SiC in Pnnm by SevenNet-0 (machine-learned potential) → G_VRH 75.19 GPa, E_Hill 195.5 GPa, ν (Hill average) 0.300, longitudinal wave speed cL in a polycrystal 9.257 km s⁻¹, isotropic aggregate VS 4.948 km s⁻¹, θD from elastic constants 743.5 K; vs lab value: SiC (phase not stated): shear modulus 174 GPa (ceramic, reaction bonded, density 3210 kg/m3), Young's modulus 470 GPa (whisker), longitudinal speed of sound 12 km/s (ceramic, 298 K, hot-pressed), transverse speed of sound 7750 m/s (ceramic, ultrasonic pulse-echo), Debye temperature 1200 K (298 K); SiC (α, P63mc): Poisson's ratio 0.16 (ceramic, 1% voids, 3.177 g/cm3)
FeZn2 in Pnma by MACE-MPA-0 (machine-learned potential) → G_VRH 39.50 GPa, E_Hill 106.0 GPa, ν (Hill average) 0.341, longitudinal wave speed cL in a polycrystal 4.593 km s⁻¹, isotropic aggregate VS 2.254 km s⁻¹, θD from elastic constants 318.2 K
NaCl-type barium monoxide by N12 → G_VRH 37.11 GPa, E_Hill 95.57 GPa, elastic stiffness constant C11 124.9 GPa, elastic stiffness constant C12 50.04 GPa, elastic stiffness constant C44 36.90 GPa; vs lab value: shear modulus 36.7 GPa (rock salt, 280 K, adiabatic, Hill average of single-crystal constants, ultrasonic pulse), C11 126.1 GPa (experimental value quoted from Madelung's handbook), C12 50 GPa (experimental value quoted from Madelung's handbook), C44 34 GPa (single crystal, single-crystal ultrasonics)
Hf4Zr2CoBi2 in Amm2 by MACE-MPA-0 (machine-learned potential) → G_VRH 51.61 GPa, E_Hill 134.4 GPa, ν (Hill average) 0.302, longitudinal wave speed cL in a polycrystal 3.947 km s⁻¹, isotropic aggregate VS 2.101 km s⁻¹, θD from elastic constants 250.7 K
Y3Ru2Sn in P4/mmm by PET-OMat-S (machine-learned potential) → G_VRH 37.66 GPa, E_Hill 98.54 GPa, elastic stiffness constant C11 159.3 GPa, elastic stiffness constant C12 56.63 GPa, elastic stiffness constant C13 60.45 GPa, elastic stiffness constant C33 108.6 GPa
PbGe11 in C222 by SevenNet-0 (machine-learned potential) → G_VRH 10.47 GPa, E_Hill 29.03 GPa, ν (Hill average) 0.386, longitudinal wave speed cL in a polycrystal 3.220 km s⁻¹, isotropic aggregate VS 1.389 km s⁻¹, θD from elastic constants 158.4 K
NbWAl10 in P312 by PET-OMat-S (machine-learned potential) → G_VRH 91.01 GPa, E_Hill 214.0 GPa, elastic stiffness constant C11 212.1 GPa, elastic stiffness constant C12 46.00 GPa, elastic stiffness constant C13 60.81 GPa, elastic stiffness constant C33 233.0 GPa
KTlHg2Sb2 in P-3m1 by PBEsol → G_VRH 12.93 GPa, E_Hill 33.14 GPa, elastic stiffness constant C11 68.82 GPa, elastic stiffness constant C12 37.59 GPa, elastic stiffness constant C13 13.69 GPa, elastic stiffness constant C33 19.55 GPa